First-principles data

PET-OMat-S (machine-learned potential) run on LaY2B6 [R-3m, #166], (0001) in-plane biaxial strain of +3% finished: strain-induced change in total energy = 9.524 meV/atom, mean biaxial stress (tension positive) = 2.413 GPa
GW (G₀W₀@HSE06) run on ε-indium(II) selenide [P-6m2, #187], +2.4% axial strain in the [11-20] direction finished: calculated band gap = 1.36 eV; vs experiment: unstrained InSe (P-6m2): band gap 1.31 eV (4 K, near-band-edge photoluminescence peak)